## ordered In0.625Ga0.375Se in Pm, No. 6, Sb_Se defect (site 8 of 8), substitution level 1/16
r2SCAN+D3(BJ) results
substitution energy: 2.35 eV

## Ca6SeTe5 in C2/m, No. 12
HISS results
calculated smallest direct gap: 3.368 eV

## V5B6 in Cmmm, No. 65
r2SCAN meta-GGA results
lattice constant a: 2.965 Å
lattice constant b: 21.13 Å
lattice constant c: 3.030 Å
experiment: a = 2.974 Å (quoted experiment, on the paper's own axes)

## BaZn3P3 in Pm-3n, No. 223, v_P⁰ defect, calculated in a cell of 28 atoms
r2SCAN meta-GGA results
mean outward shift of the defect site's first shell of neighbours: -0.273 Å
largest shift of a host atom: 0.287 Å

## HfTi2VSe8 in P2/m, No. 10
rVV10 results
volume: 22.9 Å³ per atom

## TiMo2 in I4/mmm, No. 139, (110) facet, t_film = 6.6 Å
HSE06 hybrid DFT results
remark: doubtful: it includes the strain energy of another functional's geometry
surface energy: 2.82 J/m²

## RhCo in P4/mmm
BEEF-vdW results
longitudinal speed of sound in a polycrystal: 5.435 km/s
transverse speed of sound in a polycrystal: 2.948 km/s
elastic Debye temperature: 416.4 K

## PtCuAl in F-43m, (110) surface, 10.2 Å film
DFT (PBEsol) results
work function: 4.58 eV